Simulation summary

[HSE06] intermetallic Ag4Cu (space group Cmcm), (001) slab, 6.0 Å film: calculated band gap E_g = 0.00 eV
[PBEsol] Li2HgSiSe4 (space group I-42m): elastic modulus C13 = 28.54 GPa, elastic modulus C33 = 43.91 GPa, elastic modulus C44 = 13.86 GPa, Poisson's ratio ν_H in the Hill approximation = 0.333, longitudinal sound speed in the polycrystalline material = 3.380 km s⁻¹, v_t (polycrystal) = 1.692 km s⁻¹
[HSE06] Cd2ZnSe3 (cadmium zinc selenide) (space group P31m), (10-10) slab, 12.6 Å film: calculated minimum vertical band gap = 2.376 eV; vs experiment: bulk Cd2ZnSe3 (alloy, P63mc): band gap = 1.99 eV (295 K, photoluminescence)
[HSE06] intermetallic NbRhAu (space group I4mm), (110) slab, 11.9 Å film (remark: doubtful: it includes the strain energy of another functional's geometry): surface formation energy = 1.64 J/m2
[LDA] Rb2CdF2Cl2 (space group I4/mmm), (100) slab, 9.1 Å film: electron affinity χ = 2.63 eV
[HSE06] MgTi4Rh5 (space group P4/mmm), (110) surface, 6.6 Å film (remark: doubtful: it includes the strain energy of another functional's geometry): surface formation energy = 1.70 J/m2
[r2SCAN+SOC] intermetallic PdTl2 (space group I4/mcm), (101) slab, 4.4 Å film: D(E) averaged from about 0.2 eV below to about 0.2 eV above E_F = 0.366 states/eV per atom
[r²SCAN] RuCu5 (space group C2/m), (100) surface, 11.5 Å film: work function = 4.77 eV
[optB88-vdW] intermetallic IrIn2 (space group Fm-3m), (110) slab, 11.2 Å film (remark: doubtful: it includes the strain energy of another functional's geometry): surface formation energy = 1.07 J/m2
[HSE03] VHfTaC3 (vanadium hafnium tantalum carbide) (space group I4mm), (110) slab, 6.6 Å film (remark: doubtful: it includes the strain energy of another functional's geometry): surface formation energy = 1.33 J/m2
[HSE06] magnesium metasilicate ilmenite, substitutional Re impurity at the Si site, 1 in 8: calculated largest energy gap near the Fermi level = 3.434 eV, calculated gap between the highest occupied and lowest unoccupied levels = 3.434 eV, net spin magnetization integrated over the cell = 3 μ_B; vs experiment: undoped MgSiO3 (enstatite, Pbca): band gap = 8.8 eV (300 K, normal-incidence specular reflectance)
[r²SCAN] BaMgS2 (barium magnesium sulfide) (space group Pmmn), (010) slab, 12.5 Å film: surface formation energy = 0.55 J/m2
[HSEsol] intermetallic Mo8Cr (space group I4/mmm), (100) slab, 9.3 Å film: D(E) averaged from about 0.2 eV below to about 0.2 eV above E_F = 0.642 states/eV per atom
[PBEsol] intermetallic Y2ScGa9 (space group P4/mmm), substitutional Ti impurity at the Y site, 1 in 4: D(E) averaged from about 0.4 eV below to about 0.4 eV above E_F = 0.384 states/eV per atom
[HSE06] MgTiIrPt (space group I-4m2), (100) surface, 4.1 Å film: work function = 4.21 eV
[HISS] copper sulfate (CuSO4) (space group P2_1/m), isolated sheet, 2 layers (remark: not the ground state): net magnetization = 0.17 Bohr magnetons per atom